At the r²SCAN+rVV10 level, the (110) surface of Hf<sub>3</sub>Au<sub>5</sub> (space group P4/mmm, no. 123) (7.4 Å slab) shows a WF of 4.51 eV.
According to DFT (r2SCAN), cobalt at the copper position (Co<sub>Cu</sub>) in Ni<sub>3</sub>CuAl<sub>4</sub> (space group Pmmm, no. 47) (1 out of 4) has a density of states within about 0.4 eV of the Fermi energy of 0.381 states/eV per atom.
At the DFT (PBEsol) level, TaNb3C2N2 (space group P-6m2) shows a bulk modulus B<sub>0</sub> of 330 GPa.
According to DFT (LDA), silver at the gold position (Ag<sub>Au</sub>) in BaAuZn<sub>2</sub>Ge (space group I4mm, no. 107) (1 out of 5) (remark: doubtful: it includes the strain energy of another functional's geometry) has a substitution energy of 0.78 eV.
At the hybrid DFT (HSE06) level, the (010) surface of Ba<sub>2</sub>SiO<sub>4</sub> (space group P2<sub>1</sub>/m, no. 11) (5.7 Å slab) shows a calculated minimum direct band gap of 4.396 eV.
According to DFT (PBEsol), zinc at the aluminum position (Zn<sub>Al</sub>) in MgLa<sub>2</sub>Al (space group P4/mmm, no. 123) (1 out of 8) has a substitution energy of 0.10 eV.
According to DFT (r2SCAN), Ta substituting for Zr (next to 3 S and 3 Se) in a sheet of Zr2TiS3Se3 (1 in 6) has a substitution energy of 1.89 eV.
At the DFT (PBEsol) level, MoFe<sub>2</sub>B<sub>4</sub> (space group Immm, no. 71) shows a volume per atom of 8.1 A^3/atom. In the lab, it shows a volume of 8.47 Å³/atom (diffraction).
At the rev-vdW-DF2 level, NbMo<sub>2</sub>S<sub>5</sub>Se (space group Cm, no. 8) shows a density of states within about 0.2 eV of the Fermi energy of 0.347 states/eV per atom.
According to PET-OMat-S (machine-learned potential), the (100) surface of MgLaSn (space group I4/mmm) (6.8 Å film) has a surface energy σ of 0.92 J m⁻².
At the DFT (LDA) level, a neutral Cu vacancy in AgCu2Zn3 (space group P4/mmm) (24-atom cell) shows a density of states within about 0.4 eV of the Fermi energy of 0.262 states/eV per atom.
At the HSE12s level, the (311) surface of ThS<sub>2</sub> (space group Fm-3m, no. 225) (11.9 Å slab) shows a calculated bandgap of 2.99 eV.
At the r²SCAN+rVV10 level, a two-dimensional crystal of Sn<sub>2</sub>InSbSe<sub>5</sub> (space group Cmc2<sub>1</sub>, no. 36) (thickness of 2 layers) shows a cleavage energy E<sub>cl</sub> of 0.68 J m⁻².
According to MACE-MPA-0 (machine-learned potential), MoFePtNi (space group I-4m2) has an enthalpy of formation of -0.15 eV atom⁻¹.
At the PET-OMat-S (machine-learned potential) level, TiVWFeCo8 (space group Cm) shows a Hill shear modulus of 110.8 GPa, an isotropic Young's modulus in the Voigt–Reuss–Hill (VRH) scheme of 276.0 GPa, a largest normal-mode wavenumber at the simulation cell's Brillouin-zone center of 291.4 cm⁻¹, a ΔE<sub>mix</sub> vs. R3m TiVWCo<sub>9</sub> and R3m TiVWFe<sub>9</sub> of 0.783 meV atom⁻¹, a Poisson's ratio (Voigt–Reuss–Hill average) of 0.246 and a polycrystalline P-wave velocity of 5.772 km s⁻¹.
At the DFT (r2SCAN) level, a neutral W-on-Cr antisite in CrV2WN4 (space group P-6m2) (32-atom cell) shows a density of states within about 0.4 eV of the Fermi energy of 0.482 states/eV per atom.
At the hybrid DFT (HSE06) level, Ga8P3As5 (space group P2) shows a calculated maximum bandgap in the neighbourhood of the Fermi energy of 1.857 eV and a calculated HOMO-LUMO gap of 1.857 eV.
At the hybrid DFT (HSE06) level, sulfur at the chromium position (S<sub>Cr</sub>) in K<sub>2</sub>Cr<sub>2</sub>O<sub>7</sub> (space group C2/c, no. 15) (1 out of 8) shows a substitution energy of -0.22 eV.
At the hybrid DFT (HSE06) level, MgZn<sub>7</sub>SSe<sub>7</sub> (space group Cm, no. 8) shows a calculated maximum bandgap in the neighbourhood of the Fermi energy of 2.562 eV and a calculated HOMO-LUMO gap of 2.562 eV.
At the DFT (PBEsol) level, a neutral palladium monovacancy (V<sub>Pd</sub>) (11-fold site) in MnPd<sub>5</sub>As (space group P4/mmm, no. 123) (28 atoms/cell) shows a density of states within about 0.4 eV of the Fermi energy of 0.359 states/eV per atom, an electron spin polarization in an energy window around E<sub>F</sub> of 31.53 %, a net spin magnetization integrated over the cell of 17.72 μB and a largest local spin magnetic moment μ<sub>spin</sub> of 4.049 μB.
According to DFT (LDA), Ti<sub>2</sub>Mo<sub>3</sub> (space group R-3m, no. 166) has a density of states within about 0.2 eV of the Fermi energy of 0.993 states/eV per atom.
According to DD-RSH-CAM, Li<sub>2</sub>GeF<sub>6</sub> (space group P4<sub>2</sub>/mnm, no. 136) has a calculated maximum bandgap in the neighbourhood of the Fermi energy of 13.87 eV and a calculated HOMO-LUMO gap of 13.87 eV.
At the r²SCAN+rVV10 level, manganese at the platinum position (Mn<sub>Pt</sub>) (site 3 of 3) in Pt<sub>5</sub>Pd<sub>2</sub>Zn (space group Pbam, no. 55) (5% Mn substitution) shows a density of states within about 0.4 eV of the Fermi energy of 0.968 states/eV per atom, an electron spin polarization in an energy window around E<sub>F</sub> of -0.68 % and a largest local spin magnetic moment μ<sub>spin</sub> of 4.165 μB.
At the DD-RSH-CAM level, antimony at the magnesium position (Sb<sub>Mg</sub>) in Mg<sub>2</sub>PN<sub>3</sub> (space group Cmc2<sub>1</sub>, no. 36) (12.5% Sb substitution) shows a calculated maximum bandgap in the neighbourhood of the Fermi energy of 2.346 eV, a calculated HOMO-LUMO gap of 2.346 eV, a net spin magnetization integrated over the cell of 1 μB and a largest local spin magnetic moment μ<sub>spin</sub> of 0.171 μB. When undoped Mg2PN3 (Cmc21) is measured, the band gap is 5.3 eV (powder, N K-edge X-ray emission and absorption spectroscopy).
At the optB88-vdW level, mercury at the cadmium position (Hg<sub>Cd</sub>) in BaCaCdSb<sub>2</sub> (space group Cmc2<sub>1</sub>, no. 36) (1 out of 6) (remark: doubtful: it includes the strain energy of another functional's geometry) shows a substitution energy of 0.14 eV.
According to DFT (LDA), the (110) surface of Y<sub>2</sub>ZrAs<sub>3</sub> (space group I4/mmm, no. 139) (11.2 Å slab) has a calculated bandgap of 0.00 eV.
At the DFT (r2SCAN) level, Co<sub>2</sub>PtNi<sub>2</sub>Al<sub>5</sub> (space group P4/mmm, no. 123) shows a calculated bandgap of 0.00 eV.
At the HSE06+BSE level, the (100) surface of HgS (space group Pmn2<sub>1</sub>, no. 31) (3.8 Å slab) shows a binding energy of the lowest zero-momentum exciton of 0.902 eV and an energy of the lowest optically active exciton of 0.897 eV.
According to hybrid DFT (HSE06), Zr8N3O2 (space group C2/m) has a density of states within about 0.4 eV of the Fermi energy of 0.373 states/eV per atom.
At the OFR2 level, the (110) surface of Hf<sub>2</sub>VC<sub>3</sub> (space group I4/mmm, no. 139) (9.0 Å slab) shows a WF of 3.67 eV.
According to hybrid DFT (HSE06), Cs<sub>2</sub>PbSn<sub>2</sub>Te<sub>4</sub> (space group C2/m, no. 12) has a volume per atom of 40.8 A^3/atom.
At the DFT (PBEsol) level, Mg<sub>2</sub>Ag<sub>4</sub>SnGeSe<sub>8</sub> (space group C2, no. 5) shows a median optical transition energy of 3.536 eV and a ΔE<sub>mix</sub> vs. I-4 MgAg<sub>2</sub>GeSe<sub>4</sub> and I-4 MgAg<sub>2</sub>SnSe<sub>4</sub> of 2.332 meV atom⁻¹.